Simulation summary

At the LDA level, Ge5Si (P2_1/m) (remark: doubtful: it includes the strain energy of another functional's geometry) shows a heat of formation of 0.01 eV/atom. At the r2SCAN level, ZrIn2 (I4_1/amd) shows a heat of formation of -0.40 eV/atom. As measured, it has a formation enthalpy of -114.6 kJ/mol, or -0.3959 eV/atom (298 K, drop solution calorimetry in liquid aluminium).